Computed values

rhombohedral V3W3Sb2 (#155) was studied in r²SCAN, where its density of states within about 0.2 eV of the Fermi energy equals 0.625 states/eV per atom.

Within DFT-LDA, cubic CsTlNaYCl6 (#216) is found to have a computed energy gap of 4.07 eV.

Within r²SCAN+D3(BJ), rhombohedral VHfTaS6 (#146) is found to have a volume per atom of 20.1 Å^3/atom.

Within SevenNet-l3i5 (machine-learned potential), tetragonal BaYMn4P4 (#123) (at 4.5 GPa) is found to have a volume per atom of 15.8 Å^3/atom.

Mg3Cd2ZnTe6 (P-4m2) was studied in HSE, where its computed energy gap equals 2.33 eV.

Within PBE0, monoclinic KNaMnCl6 (#5) (spins parallel) is found to have a magnetization M of 0.33 μB per atom.

trigonal GePbC2 (#156) was studied in PET-OMat-S (machine-learned potential), where its lowest optical-branch frequency at the BZ center (negative for an imaginary mode) equals -33.47 1/cm.

In the lab, AgSbTe2 (Fm-3m) shows a bulk modulus of 45 GPa. orthorhombic AgSbTe2 (#65) was studied in GGA-PBEsol, where its bulk elastic modulus equals 62 GPa.

CaTiNb2O8 (I-4m2) was studied in HSE, where its computed energy gap equals 3.37 eV.

Experiment gives ZnSe (F-43m) a volume of 22.55 Å³/atom (diffraction). zinc-blende ZnSe (#216) was studied in DFT-LDA, where its volume per atom equals 21.5 Å^3/atom.

monoclinic KH2PO3S (#8) (+2% biaxial strain in the (001) plane) was studied in GGA-PBEsol, where its distance from H to its farthest first-shell neighbor equals 1.051 Å and its strain perpendicular to the (001) plane equals -0.945 %.

Experimentally, unstrained FeB (Pnma) has a volume of 8.23 Å³/atom (300 K, diffraction). Within TPSS, FeB (Cmcm) (+0.5% uniaxial strain along [010]) (remark: doubtful) is found to have a volume per atom of 7.9 Å^3/atom.

tetragonal ScMnGe (#129) was studied in DFT-LDA, where its lowest optical-branch frequency at the BZ center (negative for an imaginary mode) equals 122.5 1/cm.

ZrMo2O8 (P-3m1) was studied in HSE06+BSE, where its E_b^exc of the direct-exciton ground state equals 1.268 eV, its lowest dipole-allowed exciton energy equals 3.678 eV and its n(589 nm) with excitonic effects equals 2.097.

orthorhombic ordered AlTa0.5Nb0.5O4 (#30) (at 12 GPa) was studied in PBE0@PBE, where its computed lowest direct band-gap energy E_dir equals 5.831 eV.

tetragonal Cs2CoF5 (#123) was studied in r²SCAN, where its a-axis lattice constant equals 6.521 Å, its c-axis lattice parameter equals 4.027 Å, its crystal density equals 4.070 g/cc and its mean nearest-neighbour distance equals 2.205 Å.

Within mTASK, Nb2MnIn (P4/mmm) is found to have a density of states within about 0.2 eV of the Fermi energy of 0.605 states/eV per atom and a Fermi velocity averaged over the Fermi surface of 4.474 10⁵ m/s.

Within HSE06+D3, monoclinic O2BrF (#9) (remark: doubtful: two programs disagree under rev-vdW-DF2) is found to have an a-axis lattice constant of 9.213 Å, a unit-cell edge length b of 5.266 Å and a c-axis lattice parameter of 6.490 Å.

Within AM05, rhombohedral Ba2LaTaO6 (#148) is found to have a CBM effective mass of 0.81 m_e.

Ta8BP3 (P422) was studied in SevenNet-l3i5 (machine-learned potential), where its formation energy from the elements equals -0.66 eV/atom.

orthorhombic ordered Si0.75Ge0.25C (#38) (at 3 GPa) was studied in GLLB-SC, where its computed energy gap equals 3.42 eV.

Within rMS-RPBEl, tetragonal ordered Co3Al0.5Ga0.5 (#123) (+1.5% biaxial strain in the (110) plane) is found to have a magnetization M of 1.10 μB per atom.

Within rVV10, C14H12O8S4 (P-1) (at 3 GPa) is found to have a harmonic mean of the directional hole effective masses of 2.254 m_e.

When SnAu (P63/mmc) is measured, the Young's modulus is 87 GPa (nanoindentation). When SnAu (hexagonal, P63/mmc) is measured, the Poisson's ratio is 0.3 (resonance). SnAu (R-3m) was studied in r²SCAN, where its density of states within about 0.2 eV of the Fermi energy equals 0.413 states/eV per atom, its Fermi velocity averaged over the Fermi surface equals 14.03 10⁵ m/s, its modulus of rigidity (Hill average) equals 15.50 GPa, its polycrystalline Young's modulus (Hill) equals 43.62 GPa, its ΔE (vs. P63/mmc phase) equals 37.53 meV per atom and its Hill-averaged Poisson ratio equals 0.407.

rhombohedral Y4Ti3O12 (#148) was studied in HSE, where its computed lowest direct band-gap energy E_dir equals 4.463 eV.

Within r²SCAN, orthorhombic NbCuAl (#74) is found to have a density of states within about 0.2 eV of the Fermi energy of 0.481 states/eV per atom.

Within HSE06+D3(BJ), monoclinic C2H7ClN4O5 (#14) is found to have a volume per atom of 9.5 Å^3/atom.

Gd2B3C2 (Cmmm) was studied in CHGNet 0.3.0 (machine-learned potential), where its volume per atom equals 12.4 Å^3/atom.

Within MACE-MPA-0 (machine-learned potential), Y2TiN3 (Cmmm) (remark: without LO-TO splitting) is found to have an ω_max(Γ) of 554 1/cm.

monoclinic AlAsS2 (#13) was studied in HSE, where its density of states within about 0.2 eV of the Fermi energy equals 0.114 states/eV per atom.

Within PBEsol+SOC, Fe6CSi2 (P-62m) (spins ferromagnetic) is found to have a density of states within about 0.2 eV of the Fermi energy of 0.788 states/eV per atom, a largest local magnetic moment (spin contribution) of 2.121 μB and a largest orbital moment magnitude on any atom of 0.055 μB.

Within r²SCAN+SOC, triclinic Y3CuSe6 (#2) (+3% uniaxial strain along [001]) is found to have a density of states within about 0.2 eV of the Fermi energy of 0.267 states/eV per atom, a strain-induced change in total energy of 3.865 meV per atom and a uniaxial stress (+ tensile, − compressive) of 1.409 GPa.